Q: What does r2SCAN meta-GGA give for HfTiN2 (space group C2/m) ((001)-plane biaxial strain: +2.4%, cell clamped out of plane)?
A: The density of states within about 0.2 eV of the Fermi level is 0.421 states/eV per atom, the energy relative to the unstrained cell is 23.75 meV/atom and the mean in-plane stress, positive in tension is 14.33 GPa.

Task: estimate the B3LYP result for WMoS2Se2 (space group P-6m2) (+1% [1-100] uniaxial strain).
Answer: calculated band gap 1.30 eV
In experiments on WMoS2Se2 (alloy, P63/mmc), the optical gap is 1.74 eV (nanostructure, UV-Vis absorbance).

Task: estimate the GGA-PBE result for orthorhombic ZnSiN2 (+4.5% [010]/[001] shear strain).
Answer: mean distance to the nearest neighbour 1.827 Å, shortest distance from N to its first shell of neighbours 1.738 Å and longest distance from N to its first shell of neighbours 1.771 Å

Task: estimate the CHGNet 0.3.0 (machine-learned potential) result for hcp Tc (space group P63/mmc) (remark: without LO-TO splitting).
Answer: highest zone-center phonon 59 cm-1

Task: estimate the GGA-PBE result for CdSnO3 (space group R32) (at a pressure of 5 GPa).
Answer: volume 13.2 Å³/atom

Task: estimate the PET-MAD-S 1.6 (machine-learned potential) result for LaPt2Si (space group R-3m) (+1% [11-20] uniaxial strain).
Answer: volume 20.1 Å³/atom

Q: What does RPBE give for LaBiAl2O6 (space group Fm-3m) (in the unit cell of LaLuAl2O6) (remark: doubtful)?
A: The hole mass (harmonic mean over directions) is 1.314 m_e.

Task: estimate the r2SCAN meta-GGA result for ZnCdTe2 (space group P-4m2) (+3.6% (001) biaxial strain) (remark: without LO-TO splitting).
Answer: highest zone-center phonon 158 cm-1

Task: estimate the GGA-PBE result for Pb2SbNbO6 (space group Pmm2).
Answer: volume 17.4 Å³/atom

Q: What does LAK give for Pb2GaVO6 (space group P4/mmm) (remark: doubtful: the gap is so narrow that the bands may be crossed or inverted)?
A: The calculated smallest direct gap is 0.017 eV.

Task: estimate the GGA-PBE result for LiRh3 (space group Imm2) (-0.8% (100) biaxial strain).
Answer: longest distance from Rh to its first shell of neighbours 2.720 Å and strain normal to the (100) plane 0.502 %

Q: What does PET-OMat-S (machine-learned potential) give for LaTaO4 (space group P-4m2)?
A: The volume is 12.7 Å³/atom.
Experiment gives LaTaO4 (Cmc21) a volume of 13.61 Å³/atom (diffraction).